Calculated properties

1. Sb<sub>3</sub>Te<sub>3</sub>O in No. 176, on the lattice of Sb3Se3O: DFT (r2SCAN) calculated bandgap energy 0.00 eV
2. CsRb<sub>2</sub>I<sub>3</sub>Br<sub>6</sub> in No. 12: CAM-B3LYP calculated bandgap energy 5.81 eV
3. Al4B2N2As3P in P1, at 10 GPa: r²SCAN+D3(BJ) calculated bandgap energy 0.27 eV
4. C<sub>16</sub>H<sub>10</sub>ZnN<sub>4</sub>O<sub>2</sub> in No. 2, at 6 GPa: HSE06+D3 calculated bandgap energy 3.07 eV
5. LaCuAg<sub>3</sub>Si<sub>2</sub> in No. 38, +3% biaxial strain in the (001) plane, other dimensions held: DFT (PBEsol) calculated bandgap energy 0.00 eV
6. InGeTe<sub>3</sub> in No. 162, +0.5% biaxial strain in the (0001) plane: N12-SX calculated bandgap energy 1.05 eV
7. orthorhombic stannous selenide in No. 62, +2.25% shear strain between [010] and [001]: r²SCAN+rVV10 calculated bandgap energy 0.88 eV [experiment: unstrained SnSe (orthorhombic GeS type, Pnma): band gap = 0.9 eV]
8. KNaBeGeCl<sub>6</sub> in No. 146: hybrid DFT (HSE06) calculated bandgap energy 5.34 eV
9. MgS (magnesium monosulfide) in No. 156: GW (G0W0 from r²SCAN) calculated bandgap energy 5.34 eV
10. MoWSi2C4 in P3m1: DFT (r2SCAN) calculated bandgap energy 0.00 eV
11. MnGe<sub>2</sub> in No. 139: HISS calculated bandgap energy 0.00 eV
12. NaLi<sub>2</sub>IrH<sub>6</sub> in No. 164: DSH calculated bandgap energy 5.94 eV
13. In<sub>2</sub>Ga<sub>2</sub>Sb<sub>3</sub>As in No. 160: hybrid DFT (HSE06) calculated bandgap energy 0.00 eV
14. WCoGe in No. 62: DFT (PBEsol) calculated bandgap energy 0.00 eV
15. C<sub>13</sub>H<sub>10</sub>N<sub>4</sub>S<sub>5</sub> in No. 5, at 2 GPa: HSE06+D3(BJ) calculated bandgap energy 0.98 eV
16. VSb<sub>3</sub>S<sub>8</sub> in No. 166: vdW-DF2 calculated bandgap energy 0.00 eV
17. AgGaS2 in P-4m2, on the lattice of AgGaSe2: r²SCAN+SOC calculated bandgap energy 0.64 eV [experiment: unstrained AgGaS2 (I-42d): band gap = 2.73 eV (direct)]
18. iodide of Millon's base (Hg<sub>2</sub>NI): DFT (LDA) calculated bandgap energy 0.51 eV
19. Mg<sub>3</sub>HfTi<sub>2</sub>Ag<sub>6</sub> in No. 65: HISS calculated bandgap energy 0.00 eV
20. Co3Pt2PdNi2 in Pmmm: MS-B86bl calculated bandgap energy 0.00 eV
21. Bi<sub>3</sub>SbS<sub>3</sub> in No. 11: TPSS calculated bandgap energy 0.80 eV
22. CaPdAg in No. 74: HISS calculated bandgap energy 0.00 eV
23. C16H8Se3 in P212121, on the lattice of C16H8S3: HSE06+D3(BJ) calculated bandgap energy 3.20 eV
24. AgAlGeSe<sub>4</sub> in No. 82: hybrid DFT (HSE06) calculated bandgap energy 2.42 eV [experiment: AgAlGeSe4 (phase not stated): band gap = 2.02 eV]